{"formula": "orthorhombic HgGa2Te4", "sg": "Cmc2_1, No. 36", "xc": "r2SCAN", "formation energy from the elements [eV/atom]": -0.4}
{"formula": "rhombohedral ScAcO3", "sg": "R-3c, No. 167", "xc": "r2SCAN", "computed band gap [eV]": 4.6}
{"formula": "cubic V3Si", "xc": "r2SCAN", "cell volume per atom [Å³/atom]": 13, "expt.": "volume = 13.03 Å³/atom (diffraction)"}
{"formula": "half-Heusler TiRuSb", "sg": "F-43m, No. 216", "xc": "r2SCAN+rVV10", "cell volume per atom [Å³/atom]": 19}
{"formula": "orthorhombic ScNbB4", "sg": "Pmmm, No. 47", "xc": "phonons alone in r2SCAN, at 300 K", "mean free path of conduction electrons at room temperature with the r2SCAN meta-GGA [nm]": 30.1}
{"formula": "monoclinic CaCH", "sg": "C2/m, No. 12", "xc": "r2SCAN+rVV10", "cell volume per atom [Å³/atom]": 14}
{"formula": "Cu2MnSn", "sg": "Fm-3m", "xc": "r2SCAN", "formation energy from the elements [eV/atom]": 0.0}
{"formula": "cubic RaPbO3", "sg": "Pm-3m, No. 221", "xc": "HSE06 with spin-orbit coupling", "HSE06 band gap including spin–orbit coupling [eV]": 0.00, "E_inv (HSE06, negative for inverted bands) [eV]": -0.58}
{"formula": "cubic Cu3PaS4", "sg": "P-43m, No. 215", "xc": "r2SCAN", "net magnetic moment μ [μ_B/atom]": 0.0}
{"formula": "YBiSe", "sg": "P4/nmm", "xc": "rev-vdW-DF2", "net magnetic moment μ [μ_B/atom]": 0.0}
{"formula": "hexagonal WSi2P4", "sg": "P6_3/mmc, No. 194", "case": "gap: HSE06, wavelength: 589, thickness: 500", "xc": "r2SCAN with spin-orbit coupling, by independent particles and with the shift to HSE06's gap, at long wavelengths", "static refractive index (independent-particle approximation with spin-orbit coupling)": 3.79, "zero-frequency IPA birefringence including spin–orbit interaction": 0.788}
{"formula": "tetragonal HfPS", "sg": "P4/nmm, No. 129", "xc": "r2SCAN", "net magnetic moment μ [μ_B/atom]": 0.0}
{"formula": "monoclinic ErTaO4", "sg": "P2/c, No. 13", "xc": "r2SCAN", "cell volume per atom [Å³/atom]": 12, "expt.": "volume = 12.17 Å³/atom (diffraction)"}
{"formula": "infinite-layer SrCuO2", "sg": "P4/mmm, No. 123", "xc": "r2SCAN", "formation energy from the elements [eV/atom]": -1.9}
{"formula": "SrCa3Sb2O", "sg": "Imm2", "xc": "r2SCAN", "computed band gap [eV]": 1.2}
{"formula": "tetragonal CoScN", "sg": "P4/mmm, No. 123", "xc": "PBEsol", "cell volume per atom [Å³/atom]": 12}
{"formula": "trigonal KBe2H2F3", "sg": "P31m, No. 157", "xc": "r2SCAN+rVV10", "net magnetic moment μ [μ_B/atom]": 0.0}
{"formula": "Ti2SiC MAX phase", "xc": "r2SCAN", "phonon-limited resistivity at room temperature along the most conductive direction (r2SCAN) [μΩ-cm]": 16.99, "r2SCAN electrical resistivity anisotropy ratio (max/min)": 1.12, "Ziman resistivity ρ_e-ph at T = 77 K (r²SCAN) [μΩ-cm]": 1.91, "temperature coefficient of the phonon-limited resistivity at room temperature in r2SCAN [% per K]": 0.413, "r2SCAN Drude scattering time τ at room temperature [fs]": 12.3, "Drude plasma frequency calculated with r2SCAN [eV]": 4.74}
{"formula": "monoclinic Ti3Mo2Ga3H", "sg": "C2/m, No. 12", "xc": "r2SCAN", "mass density [g cm⁻³]": 7.18, "energy relative to competing phases [meV per atom]": 32, "atomisation energy per atom [eV/atom]": 4.42, "D(E_F) [per eV per atom]": 0.52}
{"formula": "rhombohedral Pb2MgTeO6", "sg": "R-3, No. 148", "xc": "HSE06", "cell volume per atom [Å³/atom]": 13, "expt.": "Pb2MgTeO6 (Fm-3m): volume = 12.72 Å³/atom (diffraction)"}
{"formula": "BaGaSnH", "sg": "P3m1", "xc": "r2SCAN+rVV10", "cell volume per atom [Å³/atom]": 24}
{"formula": "tetragonal Y4PSe3", "sg": "I4/mmm, No. 139", "xc": "phonons alone in r2SCAN, at 300 K", "mean free path of conduction electrons at room temperature with the r2SCAN meta-GGA [nm]": 7.4}
{"formula": "rhombohedral SrScN2", "sg": "R-3m, No. 166", "xc": "r2SCAN", "cell volume per atom [Å³/atom]": 15}
{"formula": "rhombohedral PuCo6Ni6B6", "sg": "R-3m, No. 166", "xc": "r2SCAN", "max. atomic moment [μB]": 4.83, "μ_0M [T]": 0.09, "magnitude of the spin polarisation of the Fermi-level density of states [%]": 42, "energy change from FM to the most stable non-FM ordering [meV per magnetic atom]": 13}
{"formula": "cubic Rb2PbCl6", "sg": "Fm-3m, No. 225", "xc": "the Bethe-Salpeter equation (on r2SCAN's bands)", "total oscillator strength f_tot of the first bright exciton [per nm³]": 0.78, "exciton singlet–triplet splitting [meV]": 188.8, "lowest singlet exciton binding energy from the Bethe–Salpeter equation [eV]": 0.852, "energy of the first bright exciton relative to the lowest singlet exciton [meV]": 473}
{"formula": "Cs3SbTe3", "sg": "R3m", "xc": "r2SCAN+rVV10, from the elastic constants", "longitudinal sound velocity v_l (polycrystalline average) [km/s]": 2.23, "transverse elastic wave velocity v_t of the polycrystalline material [km/s]": 1.26, "elastic Debye temperature [K]": 116}
{"formula": "NaInTe2", "sg": "I-42d", "xc": "r2SCAN", "mass density [g cm⁻³]": 4.25, "energy relative to competing phases [meV per atom]": -15, "atomisation energy per atom [eV/atom]": 2.76}
{"formula": "rhombohedral Li2PtP", "sg": "R3m, No. 160", "xc": "PBEsol", "resistivity of a square wire of width 8 nm at room temperature [μΩ-cm]": 20.4}
{"formula": "rhombohedral TiCuBe2", "sg": "R-3m, No. 166", "xc": "r2SCAN", "cell volume per atom [Å³/atom]": 11}
{"formula": "orthorhombic Mg2PdPt4Zn3", "sg": "Pmmm, No. 47", "xc": "r2SCAN", "bulk resistivity at room temperature [μΩ-cm]": 4}
{"formula": "rhombohedral Cd2ScSbO6", "sg": "R3, No. 146", "xc": "HSE06", "computed E_g (direct) [eV]": 3.68, "mass density [g cm⁻³]": 6.66, "energy relative to competing phases [meV per atom]": -6}
{"formula": "rhombohedral Cu2ZrBr3Cl3", "sg": "R3, No. 146", "xc": "r2SCAN+D4", "computed band gap [eV]": 1.5}